{"formula": "InGaSe2", "sg": "R3m", "xc": "DFT (LDA)", "remark": "doubtful: the gap is so narrow that the bands may be inverted", "CBM effective mass [m_0]": 0.06}
{"formula": "orthorhombic intermetallic CoCuSn₈", "sg": "No. 21", "xc": "MACE-MPA-0 (machine-learned potential)", "wavenumber of the lowest-lying optical phonon at the Brillouin zone centre (negative if imaginary) [cm⁻¹]": 39.89}
{"formula": "In2CuSn", "sg": "P21/m", "xc": "DFT-PBE", "remark": "doubtful: it includes the strain energy of another functional's geometry", "formation enthalpy [eV/atom]": 0.04}
{"formula": "rhombohedral lead cadmium tin sulfide (Pb₂Cd₂SnS₅)", "sg": "No. 160", "xc": "DFT-PBEsol", "directional harmonic mean hole mass ⟨1/m_h*⟩⁻¹ [m_0]": 0.301}
{"formula": "rhombohedral ordered Y₃Sc₀.₅Ga₀.₅N₄", "sg": "No. 166", "xc": "DFT-PBEsol", "mean atomic volume [Å³ per atom]": 13.3}
{"formula": "α-Fe2O3", "sg": "R-3c", "case": "+3% biaxial strain in the (0001) plane", "xc": "DFT (r2SCAN)", "mean atomic volume [Å³ per atom]": 10.4, "observed": "unstrained Fe2O3 (R-3c): volume = 10.09 Å³/atom (diffraction)"}
{"formula": "cubic molybdenum gallium phosphide (Mo₆GaP)", "sg": "No. 200", "xc": "DFT-PBE", "density of states N(E) averaged over approximately E_F ± 0.2 eV [states/eV per atom]": 0.441}
{"formula": "rhombohedral GeTe", "case": "-1.5% biaxial strain in the (11-20) plane, other dimensions held", "xc": "GLLB-SC", "theoretical energy gap [eV]": 0.41, "observed": "unstrained GeTe (distorted rock salt, R3m): band gap = 0.6 eV"}
{"formula": "rhombohedral intermetallic Ti₃WCo₈", "sg": "No. 160", "xc": "SevenNet-l3i5 (machine-learned potential)", "remark": "without LO-TO splitting", "top zone-centre optical mode [cm⁻¹]": 369}
{"formula": "orthorhombic ordered Hf₀.₂₅Zr₀.₅Ti₀.₂₅N", "sg": "No. 74", "case": "Imma order with 62% unlike pairs", "xc": "DFT (LDA)", "remark": "doubtful: it includes the strain energy of another functional's geometry", "formation enthalpy [eV/atom]": -2.13}
{"formula": "rhombohedral ordered Hg₀.₅Zn₀.₅S", "sg": "No. 160", "xc": "revTPSS", "mean atomic volume [Å³ per atom]": 22.6}
{"formula": "beta-tridymite SiO2", "sg": "P63/mmc", "case": "+2.4% uniaxial strain along [11-20], other dimensions held", "xc": "DFT-PBEsol", "total energy per atom referenced to zero strain [meV atom⁻¹]": 6.615, "tension-positive uniaxial stress [GPa]": 5.247}